compound  space group  theory  theoretical band-gap energy [eV]  experiment
LiAlSe2  I-42d  HSE06  3.99  LiAlSe2 (Pna21): band gap = 3.6 eV (powder, optical band gap)